S2 Tl1 Y1 [R-3m] by PBEsol -> elastic constant C33 90.40 GPa, elastic constant C44 31.20 GPa, Poisson's ratio (Hill average) 0.260, longitudinal speed of sound in a polycrystal 3.914 km/s, transverse speed of sound in a polycrystal 2.228 km/s, elastic Debye temperature 252.1 K
Cd3 V1 [I4/mmm] by PBEsol -> elastic constant C33 85.71 GPa, elastic constant C44 27.87 GPa, largest spin moment on one atom 2.634 μB
PbFCl-type CaFCl by PBEsol -> elastic constant C33 68.52 GPa, elastic constant C44 34.15 GPa, Poisson's ratio (Hill average) 0.285, longitudinal speed of sound in a polycrystal 5.602 km/s, transverse speed of sound in a polycrystal 3.073 km/s, elastic Debye temperature 399.5 K
IrCuAl2 [P4/mmm] by PBEsol -> elastic constant C33 217.1 GPa, elastic constant C44 118.2 GPa, Drude plasma energy (mean over directions) 5.620 eV, Drude plasma energy (in the basal plane) 5.086 eV, Drude plasma energy (along c) 6.559 eV, resistivity times mean free path, ρλ (mean over directions) 12.72 10⁻¹⁶ Ω m²
Zn2SSe [P-4m2], +1.5% biaxial strain in the (001) plane by PBEsol -> elastic constant C33 88.85 GPa, elastic constant C44 43.19 GPa, energy relative to the unstrained cell 2.021 meV/atom, mean in-plane stress, positive in tension 1.193 GPa, Poisson's ratio (Hill average) 0.302, longitudinal speed of sound in a polycrystal 4.793 km/s
wurtzite CdS [P63mc] by LDA+U -> elastic constant C33 104.2 GPa, elastic constant C44 15.61 GPa, Poisson's ratio (Hill average) 0.377, longitudinal speed of sound in a polycrystal 4.293 km/s, transverse speed of sound in a polycrystal 1.907 km/s, elastic Debye temperature 221.8 K [experiment: C33 = 93.97 GPa (quoted from Bolef et al.), C44 = 15 GPa (hexagonal, class 6mm), Poisson's ratio = 0.38, longitudinal speed of sound = 4.24 km/s (wurtzite), transverse speed of sound = 1.8 km/s (300 K), Debye temperature = 219 K]
Be [P63/mmc], at p = 6 GPa by PBEsol -> elastic constant C33 425.9 GPa, elastic constant C44 177.8 GPa, Poisson's ratio (Hill average) 0.073, longitudinal speed of sound in a polycrystal 13.68 km/s, transverse speed of sound in a polycrystal 9.284 km/s, elastic Debye temperature 1539 K [experiment: Be (P63/mmc) at ambient pressure: C33 = 336.4 GPa (single crystal, 298 K, adiabatic), Poisson's ratio = 0.08 (I-70A commercial grade), longitudinal speed of sound = 12.55 km/s (polycrystal, 300 K), transverse speed of sound = 8.88 km/s (isotropic), Debye temperature = 1000 K (calorimetric, specific heat); Be (hexagonal, P63/mmc) at ambient pressure: C44 = 165.5 GPa]
C1 N2 Nb1 Zr2 [I4mm] by PBEsol -> elastic constant C33 591.8 GPa, elastic constant C44 134.9 GPa, Drude plasma energy (mean over directions) 6.594 eV, Drude plasma energy (in the basal plane) 7.565 eV, Drude plasma energy (along c) 4.001 eV, resistivity times mean free path, ρλ (mean over directions) 8.982 10⁻¹⁶ Ω m²
Mg1 Se2 Zn1 [R-3m] by PBEsol -> elastic constant C33 132.9 GPa, elastic constant C44 33.23 GPa, Poisson's ratio (Hill average) 0.292, longitudinal speed of sound in a polycrystal 4.742 km/s, transverse speed of sound in a polycrystal 2.568 km/s, elastic Debye temperature 318.1 K
hexagonal Y2O2S [P-3m1] by PBEsol -> elastic constant C33 208.7 GPa, elastic constant C44 82.53 GPa, Poisson's ratio (Hill average) 0.269, longitudinal speed of sound in a polycrystal 6.633 km/s, transverse speed of sound in a polycrystal 3.730 km/s, elastic Debye temperature 490.2 K
Mg1 S1 Se1 Zn1 [P3m1] by LDA -> elastic constant C33 120.2 GPa, elastic constant C44 17.79 GPa, Poisson's ratio (Hill average) 0.343, longitudinal speed of sound in a polycrystal 4.969 km/s, transverse speed of sound in a polycrystal 2.427 km/s, elastic Debye temperature 291.3 K
Al3 Rh1 [P-6m2] by PBEsol -> elastic constant C33 237.9 GPa, elastic constant C44 15.31 GPa, Poisson's ratio (Hill average) 0.364, longitudinal speed of sound in a polycrystal 5.558 km/s, transverse speed of sound in a polycrystal 2.569 km/s, elastic Debye temperature 348.3 K